Simulation summary

Within rev-vdW-DF2, ZnSnS2 [#160] is found to have an average volume per atom of 25 Å3/atom.
Within DFT (PBE), Cu2AuAsSe3S [#8] is found to have an average volume per atom of 23 Å3/atom.
Cd4SeTe3 [#156] (+2% (0001) biaxial strain) was studied in r2SCAN meta-GGA, where its lattice strain perpendicular to the (0001) planes equals -1.567 %.
cubic AlF3 (-1% (001) biaxial strain) was studied in r2SCAN meta-GGA (remark: doubtful), where its direction-averaged hole mass mh (harmonic mean) equals 2.496 m0.
MnCuRbN2 [#115] (6 GPa) was studied in DFT-LDA, where its net spin moment equals 0.5 μB/atom.
PtNi [#166] was studied in EAM (force field), where its average volume per atom equals 13 Å3/atom.
Within PET-MAD-S 1.6 (machine-learned potential), Sb2O5 [#14] (+0.8% (100) biaxial strain) is found to have an average volume per atom of 12 Å3/atom. In experiments on unstrained Sb2O5 (C2/c), the volume is 11.37 Å³/atom (diffraction).
SnSiO4 [#4] was studied in LAK, where its me* equals 0.54 m0.
Co3VSi8 [#65] was studied in DFT (PBEsol), where its ΔEf equals -0.4 eV per atom.
A sheet of GeBi2Te4 was studied in DFT (PBEsol), where its average in-plane Young's modulus Y2D equals 81.24 N/m and its direction-averaged hole mass mh (harmonic mean) equals 0.567 m0.
Within mBJ, Sr2ScTaO6 [Amm2] is found to have a theoretical band gap of 2.6 eV.
TiHfO4 [#115] was studied in GW (G0W0@LDA), where its theoretical band gap equals 4.0 eV. In experiments on TiHfO4 (orthorhombic, Pbcn), the optical gap is 3.42 eV (film, annealed, indirect allowed transition, XPS Hf:Ti 0.38:0.62, optical absorption).